First-principles data

Compound & Symmetry & Case & Theory & Remark & Result & experiment \\
\hline
AsIn$_4$NP$_2$ (11$\bar{2}$0) surface & #160 & slab thickness = 6.1 Å & DFT-PBEsol & - & ⟨d$_{NN}$⟩ 2.384 Å; z$_{max}$ − z$_{min}$ of the slab's atomic positions 4.954 Å; minimum nearest-neighbour distance 2.072 Å & - \\
SnO2 & - & (110) film, about 7 Å thick & HSEsol & - & calculated band gap 2.90 eV & - \\
beta′-CuZn (110) surface & - & slab thickness = 10.3 Å & DFT-PBE & doubtful: it includes the strain energy of another functional's geometry & E$_{surf}$ 1.47 J/m^2 & - \\
CdIn2S4 & Ama2 & - & DFT-r2SCAN & - & ΔE$_f$ -0.75 eV per atom & - \\
niobium oxide NbO$_2$ & #12 & (100) surface plane, slab thickness = 12.4 Å & DFT-PBE & - & work function 2.92 eV & - \\
Na$_2$O$_4$Se & #70 & neutral interstitial Na, 28-atom host supercell & SCAN & - & net spin magnetization integrated over the cell 1 μ_B; largest atomic spin magnetic moment 0.289 μ_B & - \\
NiAs-type CuSn & #194 & - & DFT (LDA) & - & density of states N(E) averaged over approximately E$_F$ ± 0.2 eV 0.321 states/eV per atom; mean Fermi speed 11.71 10⁵ m/s & - \\
Zr4C3N & R-3m & neutral N-on-C antisite (site 1 of 2), 32-atom cell, from the pure elements & DFT-PBE & - & defect formation enthalpy ΔH$_f$ -1.74 eV & - \\
GeO$_8$SiSn$_2$ & #35 & neutral O vacancy defect (site 3 of 4), supercell size: 24 atoms, reference: pure elements & DFT (LDA) & - & defect formation enthalpy ΔH$_f$ 4.47 eV & - \\
C11b NbSi$_2$ (001) surface & - & slab thickness = 16.4 Å & DFT-PBE & - & density of states N(E) averaged over approximately E$_F$ ± 0.2 eV 0.323 states/eV per atom & - \\
strontium hafnium titanium oxide Sr$_2$HfTiO$_6$ & #87 & substitutional Ga on the Ti site, 1 out of 4 & DFT-PBEsol & - & substitutional energy 5.94 eV & - \\
L10 CoPt & #123 & - & DFT-PBEsol & - & magnetization M 1.10 μB per atom & net moment = 1.2 μB/atom \\